First-principles data

Compound  Space group  System  Method  Remark  Result  experiment
Ti3MoRu3Co  P4mm  -  PBEsol  -  mean density of states in a window of roughly ±0.2 eV centred on E_F 0.625 states/eV per atom; spin polarisation of the electronic states near the Fermi level -6.45 %; largest local magnetic moment (spin contribution) 1.213 μB; E_MAE (easy axis > 0) -0.008 meV atom⁻¹; magnetocrystalline anisotropy energy per unit volume (positive values favor an easy axis) -0.091 MJ/m³; orbital contribution to the magnetic moment of the most magnetic element 0.055 μB  -
Cu3HgTe4  P-43m  -  SevenNet-l3i5 (machine-learned potential)  -  bulk modulus K 50 GPa  -
A15 Ti3Ir  Pm-3n  +1.5% uniaxial strain along [110]  r2SCAN-L  -  average volume per atom 15.7 Å³ per atom  unstrained Ti3Ir (Pm-3n): volume = 15.64 Å³/atom (diffraction)
Co2NiCu3Sn2  Pm  -  SevenNet-0 (machine-learned potential)  without LO-TO splitting  highest optical phonon frequency at Γ 220 cm^-1  -